Q: What does r²SCAN+rVV10 give for a (0001)-cut slab of LaAl3 (about 9 Å thick, with Au for the outermost Al)?
A: The calculated band gap is 0.0 eV.

Task: estimate the HSE06 result for ordered BaHf0.5Zr0.5O3 (P4/mmm, No. 123).
Answer: calculated band gap 4.8 eV

In the lab, WS2 (3-layer polytype, R3m) shows an optical gap of 1.7 eV (nanostructure, 2 layers, photoluminescence).
Task: estimate the HSE06 result for a 2D sheet of rhombohedral WS2 (1 layer).
Answer: calculated band gap 2.4 eV

Q: What does PBEsol give for LaYV2O8 (I-4m2, No. 119)?
A: The calculated band gap is 3.0 eV.

Experimentally, Sr (Fm-3m) has a band gap of 0 eV (fcc, a metal, no gap).
Task: estimate the PBEsol+D3(BJ) result for fcc Sr.
Answer: calculated band gap 0.0 eV

Experimentally, CdTe (P63mc) has a band gap of 1.47 eV (film, UV-Vis absorption).
Q: What does PBE0@PBE give for hexagonal CdTe(10-10) (8.1 Å film)?
A: The calculated band gap is 2.7 eV.

Task: estimate the BLYP result for the (11-20) surface of Cr2AsSb (P-6m2) (7.6 Å film).
Answer: calculated band gap 0.0 eV

Task: estimate the PBEsol result for TaVN2(11-20) (P-6m2, No. 187) (8.5 Å film).
Answer: calculated band gap 0.0 eV